Lu1 O8 Ta1 Ti2 (space group I-4m2) by PET-OMat-S+D3(BJ) (machine-learned potential) → elastic constant C44 28.67 GPa, Poisson's ratio (Hill average) 0.376, longitudinal speed of sound in a polycrystal 6.381 km/s, transverse speed of sound in a polycrystal 2.847 km/s, elastic Debye temperature 415.1 K
GeSn2S2Se4 (space group P3m1) by rVV10 → elastic constant C44 8.34 GPa, Poisson's ratio (Hill average) 0.301
BiGaO2S (space group P4mm) by SevenNet-l3i5 (machine-learned potential) → elastic constant C44 25.21 GPa, Poisson's ratio (Hill average) 0.316, longitudinal speed of sound in a polycrystal 4.397 km/s, transverse speed of sound in a polycrystal 2.279 km/s, elastic Debye temperature 298.3 K
Al1 La2 Y1 (space group I-4m2) by PET-MAD-S 1.6 (machine-learned potential) (remark: doubtful: the cell is unstable against strain in DFT) → elastic constant C44 21.81 GPa, Poisson's ratio (Hill average) 0.295, longitudinal speed of sound in a polycrystal 3.619 km/s, transverse speed of sound in a polycrystal 1.951 km/s, elastic Debye temperature 211.0 K
Al1 Ca1 Cu2 S4 (space group I-42m) by GGA-PBEsol → elastic constant C44 22.41 GPa, Poisson's ratio (Hill average) 0.342, longitudinal speed of sound in a polycrystal 5.295 km/s, transverse speed of sound in a polycrystal 2.592 km/s, elastic Debye temperature 330.0 K
Ag1 C1 Sc2 (space group R-3m) by MACE-MPA-0 (machine-learned potential) → elastic constant C44 28.32 GPa, Poisson's ratio (Hill average) 0.294, longitudinal speed of sound in a polycrystal 4.968 km/s, transverse speed of sound in a polycrystal 2.682 km/s, elastic Debye temperature 345.2 K
O2 S1 Sb1 Y1 (space group P3m1) by MACE-MPA-0+D3(BJ) (machine-learned potential) → elastic constant C44 70.52 GPa, Poisson's ratio (Hill average) 0.282, longitudinal speed of sound in a polycrystal 5.771 km/s, transverse speed of sound in a polycrystal 3.182 km/s, elastic Debye temperature 412.2 K
In1 Rh1 Ru1 Sn1 (space group F-43m) by GGA-PBEsol → elastic constant C44 70.71 GPa, Poisson's ratio (Hill average) 0.360, longitudinal speed of sound in a polycrystal 4.796 km/s, transverse speed of sound in a polycrystal 2.240 km/s, elastic Debye temperature 296.3 K
IrPtSn4 (space group P4/mmm) by PET-OMat-S (machine-learned potential) → elastic constant C44 21.24 GPa, Poisson's ratio (Hill average) 0.379, longitudinal speed of sound in a polycrystal 3.499 km/s, transverse speed of sound in a polycrystal 1.545 km/s, elastic Debye temperature 183.4 K
Mg3 Se7 Zn4 (space group R3) by PET-OMat-S (machine-learned potential) → elastic constant C44 18.68 GPa, Poisson's ratio (Hill average) 0.313, longitudinal speed of sound in a polycrystal 4.347 km/s, transverse speed of sound in a polycrystal 2.268 km/s, elastic Debye temperature 258.2 K
Hg1 K2 Se1 (space group Fm-3m) by GGA-PBEsol → elastic constant C44 14.67 GPa, Poisson's ratio (Hill average) 0.254, longitudinal speed of sound in a polycrystal 2.733 km/s, transverse speed of sound in a polycrystal 1.569 km/s, elastic Debye temperature 167.2 K
Al2 B1 Nd1 Os2 (space group P4/mmm) by PET-OMat-S (machine-learned potential) → elastic constant C44 71.51 GPa, Poisson's ratio (Hill average) 0.231, longitudinal speed of sound in a polycrystal 5.328 km/s, transverse speed of sound in a polycrystal 3.150 km/s, elastic Debye temperature 406.9 K
C1 Hf1 N1 Ti1 (space group P4mm) by MACE-MPA-0 (machine-learned potential) → elastic constant C44 155.1 GPa, Poisson's ratio (Hill average) 0.232, longitudinal speed of sound in a polycrystal 7.297 km/s, transverse speed of sound in a polycrystal 4.309 km/s, elastic Debye temperature 636.5 K; vs expt.: C1 Hf1 N1 Ti1 (alloy, Fm-3m): Poisson's ratio 0.21 (sound velocity)
MgSc2Zn (space group Fm-3m) by BLYP → elastic constant C44 48.87 GPa, Poisson's ratio (Hill average) 0.280, longitudinal speed of sound in a polycrystal 5.168 km/s, transverse speed of sound in a polycrystal 2.858 km/s, elastic Debye temperature 342.2 K
Pt2 Ta1 (space group I4/mmm) by PET-MAD-S 1.6 (machine-learned potential) → elastic constant C44 92.64 GPa, Poisson's ratio (Hill average) 0.387
Cd2 Hg1 S1 Se2 (space group P3m1) by MACE-MPA-0 (machine-learned potential) → elastic constant C44 11.16 GPa, Poisson's ratio (Hill average) 0.360, longitudinal speed of sound in a polycrystal 3.161 km/s, transverse speed of sound in a polycrystal 1.478 km/s, elastic Debye temperature 160.9 K